First-principles data

Within HSE, GaInAl2Mn4 in P4/mmm, no. 123 (SL with (m, n) = (1, 1)) (remark: doubtful: it includes the strain energy of another functional's geometry) is found to have an energy of formation of 0.1 eV/atom.
Within GGA-PBEsol, AlPt2 in I4/mmm, no. 139 is found to have a bulk modulus of 228 GPa.
antiperovskite TlTi3N was studied in GGA-PBEsol, where its volume equals 14 Å³/atom.
Within r²SCAN, TaWRh4Ni2 in Cm (2 + 2 superlattice) is found to have a mean distance from Ta to its 12 nearest neighbours of 2.688 Å and a mean distance from W to its 12 nearest neighbours of 2.669 Å.
Within BEEF-vdW, NiMn3 in P-6m2, no. 187 (remark: doubtful: it includes the strain energy of another functional's geometry) is found to have an energy of formation of 0.1 eV/atom.
InCu3 in Pm-3m, no. 221 was studied in HSE, where its density of states within about 0.4 eV of the Fermi level equals 0.224 states/eV per atom.
Within r²SCAN, ZnCo4Fe2Si in P4/nmm, no. 129 (SL with (m, n) = (2, 2)) is found to have a bulk modulus of 208 GPa.
In2Cu2PtPdZr2 in P-4m2, no. 115 (SL with (m, n) = (1, 1)) was studied in DFT-LDA, where its density of states within about 0.4 eV of the Fermi level equals 0.436 states/eV per atom.
A 2D sheet of Sb2SSe2 (two monolayers stacked with a 180° twist, selenium above sulfur) was studied in HSE06+D3, where its calculated band gap equals 0.7 eV.
Within WC, ScInNb2O8 in P2 (1 + 1 superlattice) (remark: doubtful: it includes the strain energy of another functional's geometry) is found to have an energy of formation of -2.7 eV/atom.
In the lab, AuCsSe (Cmcm) shows a volume of 35.34 Å³/atom (diffraction). AuCsSe in Cmcm, no. 63 was studied in PET-OMAD-S (machine-learned potential), where its volume equals 35 Å³/atom.
Within HSE, FeCoPt6 in Fm-3m (1 + 1 superlattice) (remark: doubtful: it includes the strain energy of another functional's geometry) is found to have an energy of formation of -0.4 eV/atom.